First-principles data

DFT-HSE06 gives Cs3ZnCl5 (I4/mcm) a theoretical E_g of 5.88 eV.
DFT-HSE06 gives Ca2CmTaO6 (Pc) a theoretical E_g of 5.41 eV.
DFT-r2SCAN predicts that La3AuGeS7 (P63) has a theoretical E_g of 2.14 eV.
r²SCAN+rVV10 gives TlAlThS4 (P2_1/m) a theoretical E_g of 2.60 eV.
r²SCAN+U predicts that BaEu2CoO5 (Immm) has a theoretical E_g of 0.00 eV.
r²SCAN+U predicts that LaCuF5 (C2/c) has a theoretical E_g of 3.11 eV.
DFT-HSE06 gives CaTaO2N (Pmc2_1) a theoretical E_g of 2.68 eV. As measured, CaTaO2N (orthorhombic perovskite, Pnma) has a band gap of 2.4 eV (powder, diffuse reflectance).
DFT-HSE06 predicts that ScRuH3 (Cmc2_1) has a theoretical E_g of 1.54 eV.
DFT-HSE06 predicts that Na5Al3F14 (P4/mnc) has a theoretical E_g of 9.18 eV.
DFT-HSE06 gives Ag3BrF5 (C2/m) a theoretical E_g of 0.57 eV.
DFT-HSE06 predicts that Cs3LiPu2Cl9 (P-3m1) has a theoretical E_g of 0.00 eV.
DFT-HSE06 predicts that PbErCuSe3 (Pnma) (remark: 4f levels left out) has a theoretical E_g of 2.00 eV.
DFT-HSE06 gives AgBiPdSe3 (P2_12_12_1) a theoretical E_g of 1.04 eV.
DFT-HSE06 gives CoB2O4 (C2/c) a theoretical E_g of 4.25 eV.
DFT-HSE06 gives Pt5PbSi (P4/mmm) a theoretical E_g of 0.00 eV.
DFT-HSE06 gives In2Te (P-3m1) a theoretical E_g of 0.00 eV.
DFT-HSE06 gives KTl3F6 (P2_1/c) a theoretical E_g of 4.30 eV.
DFT-HSE06 predicts that SrAg3F6 (Cmmm) has a theoretical E_g of 1.43 eV.
DFT-HSE06 predicts that ordered Ta0.5Nb0.5ON (C2/m) has a theoretical E_g of 3.05 eV.
DFT-HSE06 predicts that C12H19BO4 (P-1) has a theoretical E_g of 4.48 eV.
DFT-r2SCAN predicts that HfZrRu (I4mm) has a theoretical E_g of 0.00 eV.
DFT-HSE06 gives Rb2TiMoN4 (I-4) a theoretical E_g of 2.34 eV.
GW (G0W0 from r²SCAN) predicts that LaZrO2N (Pnma) has a theoretical E_g of 3.07 eV. In experiments on it, the band gap is 2.8 eV.
DFT-HSE06 gives K3Sb(NO3)3F3 (Cmc2_1) a theoretical E_g of 5.29 eV.
DFT-HSE06 gives Rb2KCu2Br7 (I4/mmm) a theoretical E_g of 0.00 eV.
DFT-HSE06 predicts that Tl3Mn2SnCl9 (P-3m1) has a theoretical E_g of 3.56 eV.
DFT-HSE06 predicts that Eu2OI2 (Ibam) has a theoretical E_g of 1.60 eV.
DFT-r2SCAN predicts that Yb2Pd3Ga9 (C2/c) has a theoretical E_g of 0.00 eV.
r²SCAN+rVV10 gives IrHBr4 (C2/c) a theoretical E_g of 1.93 eV.
GW (G0W0 from r²SCAN) predicts that SeS (C2) has a theoretical E_g of 2.68 eV.
DFT-r2SCAN gives VCr3Pd12 (P4/mmm) a theoretical E_g of 0.00 eV.
DFT-HSE06 predicts that Ba2BiAmO6 (C2/m) has a theoretical E_g of 1.45 eV.